Simulation summary

When HfZr3Si4S4 in No. 107 is calculated with PET-MAD-S 1.6+D3(BJ) (machine-learned potential), the B0 is 129 GPa.
We ran PET-OMat-S (machine-learned potential) on Pd2Co3NiO6 in No. 12 and found that its B0 is 169 GPa.
When Sr4H3F5 in No. 215 is calculated with PET-MAD-S 1.6 (machine-learned potential), the B0 is 59 GPa.
When GaAlSe3 in No. 9 is calculated with PET-OMat-S (machine-learned potential), the B0 is 22 GPa.
When TaTiAl8 in No. 10 is calculated with PBE, the B0 is 98 GPa.
When PdSeS in No. 14 is calculated with PBEsol, the B0 is 40 GPa.
When Ti2CO in R-3m is calculated with LDA, the B0 is 266 GPa.
When Cu is calculated with EAM (force field), the B0 is 138 GPa. Experiment gives it a bulk modulus of 142 GPa (fcc).
We ran MACE-MPA-0 (machine-learned potential) on Ga4Sc3AlO12 in No. 1 and found that its B0 is 140 GPa.
When Sc2InGaAl2N6 in No. 5 is calculated with PET-OMat-S (machine-learned potential), the B0 is 190 GPa.
We ran MACE-MPA-0 (machine-learned potential) on LuGaO3 in No. 161 and found that its B0 is 151 GPa.
We ran bond-order (force field) on ordered CdTe0.125Se0.875 in No. 156 and found that its B0 is 48 GPa.
We ran EAM (force field) on L12 Pd3Pt and found that its B0 is 240 GPa.
We ran PBE on MgGeTiSnO6 in No. 146 and found that its B0 is 102 GPa.
We ran PBE on AlNi in No. 123 (remark: doubtful) and found that its B0 is 159 GPa. Experimentally, AlNi (Pm-3m) has a bulk modulus of 158 GPa.
We ran MACE-MPA-0 (machine-learned potential) on WTe2MoO12 in P4/mmm and found that its B0 is 173 GPa.
We ran PET-OMAD-S (machine-learned potential) on Hf2Ta2NbC5 in R-3m and found that its B0 is 269 GPa.
We ran PBEsol on ZrSnGeSiO8 in No. 6 and found that its B0 is 223 GPa.
When LaMnAs in P4/nmm is calculated with SevenNet-0 (machine-learned potential), the B0 is 50 GPa.
When ordered Cd0.5Hg0.5I2 in No. 115 is calculated with PBE+D3(BJ), the B0 is 14 GPa.
When Fe2PtNi in No. 47 is calculated with EAM (force field), the B0 is 167 GPa.
When L12-ordered Cu3Ag is calculated with r2SCAN, the B0 is 143 GPa.
When InGaN2 in C2/m is calculated with r²SCAN+D3(BJ), the B0 is 215 GPa.
We ran PET-OMat-S (machine-learned potential) on L12 CuNi3 and found that its B0 is 192 GPa.